| Crystal | Space group | System | Method | Remark | Result | measured |
|---|---|---|---|---|---|---|
| Mg2Ge2Te3 | R-3m | - | optB86b-vdW | - | net magnetization 0.00 Bohr magnetons per atom | - |
| monoclinic Si2O3S | P21 | - | r2SCAN+rVV10 | - | E_f -2.40 eV per atom | - |
| orthorhombic Ga3Al10O17 | Cmcm | - | r²SCAN | - | E_f -2.90 eV per atom | - |
| full-Heusler Fe2NbAl | Fm-3m | - | r²SCAN | - | E_f -0.22 eV per atom | - |
| tetragonal chromium(II) selenide (CrSe) | I4/mmm | - | HSE06 | - | largest atomic magnetic moment 3.37 Bohr magnetons; μ_0M_s 0.00 T; min(E_non-FM) − EFM -416 meV per magnetic atom | CrSe (P63/mmc): ordered moment 2.9 μB (powder, for Cr, in the basal plane, neutron diffraction) |
| monoclinic Cu6B12O25 | C2 | - | r2SCAN+U | the magnetic order is undecided | net magnetization 0.05 Bohr magnetons per atom | - |
| tetragonal MnPtO4 | I41md | - | r²SCAN | - | net magnetization 0.00 Bohr magnetons per atom | - |
| monoclinic Li9Fe6V(PO4)8 | Pm | - | HSE06 | - | mean atomic volume 10.3 Å³/atom | - |
| monoclinic niobium(III) oxide (Nb2O3) | C2/c | (101) surface plane | r²SCAN | - | surface energy 1.20 J m⁻² | - |
| Cu2TiO4 | P2/m | - | r2SCAN+U+rVV10 | - | largest atomic magnetic moment 0.66 Bohr magnetons; μ_0M_s 0.00 T; min(E_non-FM) − EFM -41 meV per magnetic atom | - |
| Ga7B3 | P-3 | - | r²SCAN | - | E_f 0.16 eV per atom | - |
| tetragonal SrCrTiO6 | I4/mmm | - | r²SCAN | - | mean atomic volume 12.0 Å³/atom | - |
| orthorhombic vanadium dioxide (VO2) | Pmn21 | - | r2SCAN+U | - | theoretical density 4.65 g/cm³; energy above the convex hull of competing phases 8 meV/atom | VO2 (P21/c): density 4.65 g/cm³ (specific gravity) |
| triclinic SnSe5 | P-1 | without spin polarization | r2SCAN+rVV10 | - | theoretical density 5.46 g/cm³; cohesive energy 3.03 eV per atom | - |
| monoclinic AgCuPtS2 | P21/m | - | r2SCAN+rVV10 | - | net magnetization 0.00 Bohr magnetons per atom | - |
| hexagonal La3Pt2Au4 | P-62m | - | r²SCAN | - | net magnetization 0.00 Bohr magnetons per atom | - |
| hexagonal LaHg2(10-11) slab | P6/mmm | - | r²SCAN | - | vacuum work function 3.34 eV | - |
| BaRuO4 | P21/c | - | r²SCAN | - | compression modulus 49 GPa | - |
| monoclinic Li2YSc6ZrV2N11 | Pm | double counting: fixed, bands: r2scan, kelvin: 600 | r2SCAN+DMFT at 600 K with a fixed double counting | - | share of the density of states projected onto magnetic ions at the poorer gap edge in dynamical mean-field theory (0 if there is no gap or a wide band sets it) 0.00 % | - |
| Cu2PF | P-1 | - | r2SCAN+rVV10 | - | theoretical density 5.60 g/cm³; energy above the convex hull of competing phases 89 meV/atom; cohesive energy 4.00 eV per atom; DOS at the Fermi level 0.24 per eV per atom | - |
| NiAs2O4 | P42/mbc | - | r2SCAN+U | - | theoretical density 4.70 g/cm³; energy above the convex hull of competing phases -40 meV/atom | - |
| Nb2Cr4C3 | C2/m | - | r²SCAN | - | net magnetization 0.00 Bohr magnetons per atom | - |
| tetragonal Mg2MnNi4Al | I4/mmm | - | r²SCAN | - | largest atomic magnetic moment 3.69 Bohr magnetons; μ_0M_s 0.64 T; absolute spin polarisation at the Fermi level 15 %; min(E_non-FM) − EFM 38.3 meV per magnetic atom | - |
| rhombohedral Mg2Al2C2S | R-3m | - | diffusion Monte Carlo on cohesion (with LDA's fixed nodes) | - | cohesive energy E_coh from diffusion quantum Monte Carlo 4.63 eV per atom | - |